{"formula": "CuAu-type In0.5Ga0.5P", "case": "+1% strain along [001], no Poisson relaxation", "xc": "HSE06", "calculated min. direct gap [eV]": 1.726, "experiment": "unstrained In0.5Ga0.5P (alloy, F-43m): band gap 1.9 eV (298 K, direct, random alloy (disordered Ga/In))"}
{"formula": "SnS2 (tin(IV) sulfide)", "sg": "R-3m", "xc": "optB88-vdW", "calculated min. direct gap [eV]": 1.617, "experiment": "SnS2 (CdI2 type (C6), P-3m1): smallest direct gap 2.88 eV (direct transition, optical absorption)"}
{"formula": "CaBi2HfO6", "sg": "R3", "case": "at 6 GPa", "xc": "HSE06", "calculated min. direct gap [eV]": 4.287}
{"formula": "ferroelectric orthorhombic zirconium dioxide", "case": "+1.2% shear, axes [001] and [010]", "xc": "ωB97X", "calculated min. direct gap [eV]": 10.89, "experiment": "unstrained ZrO2 (monoclinic, P21/c): smallest direct gap 5.3 eV (electron energy loss spectroscopy)"}
{"formula": "CdSiP2 (cadmium silicon phosphide)", "sg": "I-42d", "case": "+1.5% strain along [100], no Poisson relaxation", "xc": "HSE06", "calculated min. direct gap [eV]": 2.008, "strain energy [meV per atom]": 1.898, "axial stress under uniaxial loading (tensile positive) [GPa]": 1.896, "experiment": "unstrained CdSiP2 (chalcopyrite, I-42d): smallest direct gap 2.75 eV (300 K, electroreflectance)"}
{"formula": "KBiTi2O6", "sg": "Pmm2", "xc": "HSE06", "calculated min. direct gap [eV]": 4.821, "experiment": "K0.5Bi0.5TiO3 (alloy, P4mm): optical gap 3.01 eV (ceramic, direct, UV-visible)"}
{"formula": "MgZn3Se2Te2", "sg": "P3m1", "case": "at 2 GPa", "xc": "PBEsol", "calculated min. direct gap [eV]": 0.746}
{"formula": "Fr2Tl3InCl6", "sg": "Amm2", "xc": "HSE06", "calculated min. direct gap [eV]": 3.430}
{"formula": "CaO2", "sg": "Immm", "case": "-2.25% biaxial strain in the (100) plane", "xc": "HSE06", "calculated min. direct gap [eV]": 4.700}
{"formula": "Li2TiN2", "sg": "P-3m1", "xc": "LDA", "calculated min. direct gap [eV]": 1.446}
{"formula": "half-Heusler TiPtGe", "sg": "F-43m", "case": "(110) biaxial strain, ε = +1.5%", "xc": "LDA", "calculated min. direct gap [eV]": 1.535}
{"formula": "thortveitite-type scandium pyrogermanate", "case": "(100) biaxial strain, ε = -1.5%", "xc": "HSE06", "calculated min. direct gap [eV]": 6.423, "strain energy [meV per atom]": 3.726, "direction-averaged in-plane stress σip (positive for tension) [GPa]": -3.196}
{"formula": "SrPb5S6", "sg": "C2/m", "xc": "r2SCAN+SOC", "calculated min. direct gap [eV]": 0.830}
{"formula": "YSc3O8", "sg": "Cm", "xc": "HSE06", "calculated min. direct gap [eV]": 5.441}
{"formula": "Zn6ZrO8", "sg": "Fm-3m", "xc": "B1WC", "calculated min. direct gap [eV]": 2.641}
{"formula": "Mg2ZnAs2", "sg": "P3m1", "case": "-2.25% biaxial strain in the (0001) plane", "xc": "r2SCAN", "calculated min. direct gap [eV]": 1.419}
{"formula": "ordered MgS0.5Te0.5", "sg": "I-42d", "case": "at a pressure of 3 GPa", "xc": "evGW0@r2SCAN", "calculated min. direct gap [eV]": 4.202}
{"formula": "BaCaSbF", "sg": "P4/nmm", "case": "lattice parameters set to BaCaAsF values", "xc": "BEEF-vdW", "calculated min. direct gap [eV]": 1.222}
{"formula": "LaSi2NbO8", "sg": "I-4", "xc": "PBEsol", "calculated min. direct gap [eV]": 2.497}
{"formula": "Ga2AlAs3", "sg": "I-4m2", "case": "-1% biaxial strain in the (001) plane", "xc": "N12", "calculated min. direct gap [eV]": 0.994}
{"formula": "BaMgS2", "sg": "Cmcm", "xc": "DD-RSH-CAM", "calculated min. direct gap [eV]": 4.091}
{"formula": "ordered Hf0.25Zr0.75S0.75Se1.25", "sg": "P3m1", "xc": "HISS", "calculated min. direct gap [eV]": 2.099}
{"formula": "SrIn2PbCl6", "sg": "R3", "xc": "DD-RSH-CAM", "calculated min. direct gap [eV]": 5.047}
{"formula": "ordered LiMg0.5Zn0.5Bi", "sg": "P-4m2", "case": "lattice parameters set to Li2MgZnSb2 values", "xc": "LC-ωPBE", "calculated min. direct gap [eV]": 4.668}
{"formula": "InAlN2", "sg": "R3m", "xc": "HSE06", "calculated min. direct gap [eV]": 1.669, "experiment": "Al0.5In0.5N (alloy, wurtzite, P63mc): optical gap 2.56 eV (film, sputtered on sapphire, degenerate n-type 10^20-10^21 cm-3, Burstein-Moss shifted)"}
{"formula": "GeO2 (germania)", "sg": "I4/m", "xc": "HSE06", "calculated min. direct gap [eV]": 5.048, "experiment": "GeO2 (rutile, P42/mnm): band gap 4.68 eV"}
{"formula": "ZnTe (zinc telluride)", "sg": "F-43m", "case": "at a pressure of 4 GPa", "xc": "PBEsol", "calculated min. direct gap [eV]": 1.570, "experiment": "ZnTe (cubic, F-43m) at ambient pressure: band gap 2.26 eV (300 K)"}
{"formula": "Mg2CdO3", "sg": "Cmcm", "case": "on the lattice of Mg2ZnO3", "xc": "HSE06", "calculated min. direct gap [eV]": 5.222}
{"formula": "tetragonal STO", "case": "+2% strain along [100], no Poisson relaxation", "xc": "TASK", "calculated min. direct gap [eV]": 2.604, "experiment": "unstrained SrTiO3 (perovskite, I4/mcm): band gap 3.26 eV (single crystal, 3 K, optical absorption)"}
{"formula": "Cd2Zn5Te7", "sg": "R3m", "xc": "r2SCAN+D3(BJ)-ATM", "calculated min. direct gap [eV]": 1.353}
{"formula": "ordered Sn0.25Ge0.25Si0.5O2", "sg": "Cmm2", "xc": "HSE06", "calculated min. direct gap [eV]": 4.388}
{"formula": "InGaNAs", "sg": "R3m", "case": "-3% biaxial strain in the (0001) plane, other dimensions held", "xc": "TPSSh", "calculated min. direct gap [eV]": 0.660}